Computed values

intermetallic TiMo8 [C2/m], (100) surface, 6.0-Å-thick slab
functional: SG4
work function φ: 3.89 eV

intermetallic Zr2V3Ru [P6_3/mmc]
functional: PET-OMAD-S (machine-learned potential)
ΔH_f: -0.21 eV/atom

Sn2GeC [C2/m]
functional: DFT-PBEsol
remark: doubtful: the cell and its end members may not have kept one structure
alloy formation enthalpy from the C2/m parent compounds SnGe and SnC: 153.7 meV per atom

SrCaZr2O6 [I-42m]
functional: rigid-ion Morse (force field)
alloy formation enthalpy from the I4/mcm parent compounds SrZrO3 and CaZrO3: 2.173 meV per atom

Ca2In [Pnma], (010) surface, 8.0 Å film
functional: DFT-PBEsol
average nearest-neighbor distance ⟨d_NN⟩: 3.193 Å
z_max − z_min of the slab's atomic positions: 5.621 Å
smallest interatomic separation: 3.121 Å

InGaWO6 [P-421m], (100) surface, 4.7 Å film
functional: r2SCAN+rVV10
calculated direct band gap: 2.619 eV

SrRh2Ga2 [Fddd], (010) surface, 7.8 Å film
functional: hybrid DFT (HSE06)
remark: doubtful: it includes the strain energy of another functional's geometry
E_surf: 1.42 J/m2

MgLaAgSi2 [I-4m2], (100) surface, 8.5 Å film
functional: DFT (r2SCAN)
E_surf: 1.28 J/m2

Ca4N2ClI [R-3m], As_N center, 1 of 8 replaced
functional: r2SCAN+D3(BJ)
substitution energy E_sub: 0.66 eV

CaLa2ZrO6 [P21/c], (010) surface, 12.0 Å film
functional: MACE-MPA-0 (machine-learned potential)
E_surf: 0.91 J/m2

intermetallic RhCo [I4_1/amd], (101) surface, 13.0-Å-thick slab
functional: hybrid DFT (HSE06)
average DOS within approximately ±0.2 eV of the Fermi level: 0.392 states/eV per atom
DOS spin polarization near E_F: -61.66 %
maximum spin magnetic moment on a single atom: 2.482 μ_B

Mn2MoWPt2Ni2 [Fmmm]
functional: DFT-PBEsol
remark: doubtful
ΔH_f: -0.15 eV/atom

Mo3S5Se [P3m1], Ta substituting for Mo (site 2 of 3), 1 in 12
functional: DFT (r2SCAN)
remark: doubtful: it includes the strain energy of another functional's geometry
substitution energy E_sub: -0.68 eV

yttrium neptunium antimonide (Y3NpSb4) [Pm-3m]
functional: HISS
calculated VBM–CBM gap: 0.00 eV

CsCo2Se2 [I4/mmm]
functional: WC
remark: doubtful: the result may owe much to the strain of another method's geometry
DOS spin polarization near E_F: -37.41 %
maximum spin magnetic moment on a single atom: 1.869 μ_B
experiment: ordered moment = 0.772 μB (single crystal, for Co, 10 K, single-crystal neutron diffraction)

AgAuN2O6 [P2]
functional: hybrid DFT (HSE06)
calculated VBM–CBM gap: 3.08 eV

pilsenite (Bi4Te3), Ti_Bi center (3-fold site), 1 of 16 replaced
functional: AM05
remark: doubtful: it includes the strain energy of another functional's geometry
substitution energy E_sub: 1.31 eV

MgLaPtGe2 [I-4m2], neutral La-on-Mg antisite, 25-atom cell
functional: DFT (r2SCAN)
average DOS within approximately ±0.4 eV of the Fermi level: 0.277 states/eV per atom

tantalum tin selenide (Ta2Sn3Se10) [P-1]
functional: GAM
average DOS within approximately ±0.4 eV of the Fermi level: 0.264 states/eV per atom

intermetallic CoFe [P-6m2], V_Co^{×} center, supercell of 36 atoms
functional: DFT (r2SCAN)
mean outward displacement of first-shell atoms from the defect site: -0.058 Å
displacement d_max of the most displaced host atom: 0.079 Å

K2B2Se7 [P-1], Se_B^{×} center, supercell of 44 atoms
functional: hybrid DFT (HSE06)
calculated widest DOS gap near the Fermi level E_F: 0.997 eV
calculated electronic gap between occupied and empty levels: 0.890 eV
total spin moment m_s of the cell: 1 μ_B
maximum spin magnetic moment on a single atom: 0.342 μ_B

intermetallic YGa3 [R-3m]
functional: hybrid DFT (HSE06)
average DOS within approximately ±0.4 eV of the Fermi level: 0.257 states/eV per atom

silver manganese selenide (AgMnSe2) [P-3m1], (11-20) surface, 7.5-Å-thick slab
functional: hybrid DFT (HSE06)
work function φ: 5.54 eV

aluminum diboride [P6/mmm], Hf_Al center, 1 of 18 replaced
functional: DFT (r2SCAN)
remark: doubtful
substitution energy E_sub: -1.88 eV